{"compound": "AlGaP2Te4Se4", "space_group": "P1", "system": "+1% strain applied along the [100] axis", "method": "GGA-PBEsol", "computed band gap [eV]": 0.41}
{"compound": "C26H28N4O2", "space_group": "P21/c", "method": "ωB97X", "computed band gap [eV]": 6.86}
{"compound": "Ni3GeSe2", "space_group": "P63/mmc", "method": "rev-vdW-DF2", "computed band gap [eV]": 0.00}
{"compound": "FePt4Ni4", "space_group": "I4/mmm", "system": "-1.6% strain applied along the [100] axis", "method": "GGA-PBEsol", "computed band gap [eV]": 0.00}
{"compound": "Pd3Se4", "space_group": "Fd-3m", "system": "in the unit cell of Mn3Se4", "method": "HSE12s", "computed band gap [eV]": 0.00}
{"compound": "C40 TiSi2", "space_group": "P6222", "system": "at 1.5 GPa", "experiment": "TiSi2 (Fddd) at ambient pressure: band gap = 0 eV (a metal, no gap)", "method": "HSE", "computed band gap [eV]": 0.00}
{"compound": "SrSc2HfO6", "space_group": "P4/mmm", "method": "evGW0@r2SCAN", "computed band gap [eV]": 2.82}
{"compound": "SrRhIrGe2", "space_group": "I-4m2", "system": "+0.5% (110) biaxial strain", "method": "GGA-PBEsol", "computed band gap [eV]": 0.00}
{"compound": "pyrochlore lanthanum stannate", "system": "+1.5% strain applied along the [110] axis", "experiment": "unstrained La2Sn2O7 (pyrochlore, Fd-3m): band gap = 4.3 eV", "method": "HSE", "computed band gap [eV]": 4.37}
{"compound": "Ag2YAsO4", "space_group": "P2/m", "method": "HSE", "computed band gap [eV]": 0.76}
{"compound": "hafnium sesquioxide", "space_group": "C2/m", "system": "-1.5% strain applied along the [010] axis", "method": "HSE", "computed band gap [eV]": 0.00}
{"compound": "chalcopyrite AgAlS2", "space_group": "I-42d", "experiment": "band gap = 3.13 eV (single crystal, room-temperature gap)", "method": "HSE", "computed band gap [eV]": 3.18}
{"compound": "C3Si", "space_group": "Pmma", "method": "rSCAN", "computed band gap [eV]": 0.68}
{"compound": "SrCa3Pt2Pd", "space_group": "R-3m", "system": "R-3m ordered phase, 50% dissimilar pairs", "method": "HISS", "computed band gap [eV]": 0.00}
{"compound": "MnS", "space_group": "Cmc21", "method": "LAK", "computed band gap [eV]": 2.45}
{"compound": "BaSrCo4P8", "space_group": "P4/mmm", "system": "6 GPa", "method": "PBEsol+DMFT", "computed band gap [eV]": 0.00}
{"compound": "wolframite-type gallium tantalate", "experiment": "band gap = 4.61 eV (powder, diffuse reflectance)", "method": "rMGGAC", "computed band gap [eV]": 4.33}
{"compound": "pyrolusite (manganese dioxide)", "system": "-0.75% (001) biaxial strain", "experiment": "unstrained MnO2 (β, P42/mnm): band gap = 0.26 eV", "method": "HISS", "computed band gap [eV]": 2.63}
{"compound": "FeCo3Pt", "space_group": "P21/m", "method": "r2SCAN+rVV10", "computed band gap [eV]": 0.00}
{"compound": "Pt5Al3", "space_group": "Pbam", "method": "rev-vdW-DF2", "computed band gap [eV]": 0.00}
{"compound": "alpha-carbon monoxide", "space_group": "P213", "system": "1 GPa", "method": "HSE06+D3", "computed band gap [eV]": 7.72}
{"compound": "Cd3ZnS2Te2", "space_group": "R3m", "system": "-1% (0001) biaxial strain", "method": "r²SCAN", "computed band gap [eV]": 0.49}
{"compound": "PbCd3S4", "space_group": "Pm", "method": "PBE0", "computed band gap [eV]": 2.34}
{"compound": "C10H12N2", "space_group": "P21/c", "method": "HSE06+D3(BJ)", "computed band gap [eV]": 5.04}